Simulation summary

formula & symmetry & case & theory & remark & result & experiment \\
\hline
Sn4AsIBr4 & Cm & - & PBEsol & - & calculated band gap 0.23 eV & - \\
NaBaAgPbSe$_{4}$ & I$\bar{4}$ & - & LDA (VWN) & - & calculated band gap 0.24 eV & - \\
Ca$_{4}$Al$_{3}$GaO$_{10}$ & C2/m & - & HSE06 & - & mean distance from Al to its 4 nearest neighbours 1.815 Å; mean distance from Ga to its 4 nearest neighbours 1.952 Å & - \\
CuAgMnSbS$_{4}$ & I$\bar{4}$ & - & rMS-RPBEl & - & density of states within about 0.4 eV of the Fermi level 0.307 states/eV per atom; spin polarisation near the Fermi level 35.37 %; largest spin moment on one atom 4.176 μB & - \\
Sc$_{2}$Se$_{3}$ & P$\bar{3}$m1 & - & rev-vdW-DF2 & - & hole mass (harmonic mean over directions) 0.662 m_e; shear modulus (Hill average) 14.72 GPa; Young's modulus (Hill average) 38.62 GPa; elastic constant C11 98.93 GPa; elastic constant C12 25.40 GPa & - \\
GaAlN$_{2}$ & Cm & +0.75% uniaxial strain parallel to [100] & DD-r²SCANH & - & calculated smallest direct gap 4.988 eV & - \\
NaMg4Sb3 & R-3m & - & AK13 & - & hole mass (harmonic mean over directions) 0.480 m_e & - \\
BiSbTe$_{3}$ & P2/m & pressure: 0.5 GPa & r²SCAN+D3(BJ) & without LO-TO splitting & highest zone-center phonon frequency 163 cm⁻¹ & BiSbTe3 (alloy, R-3m) at ambient pressure: highest zone-centre phonon 155.5 cm⁻¹ (Raman) \\